AgAlO2 (P63/mmc), Cr substituting for Ag, 1 in 8
functional: AM05+U
remark: doubtful
calculated maximum bandgap in the neighbourhood of the Fermi energy: 0.407 eV
experiment: undoped AgAlO2 (Pna21): band gap 2.83 eV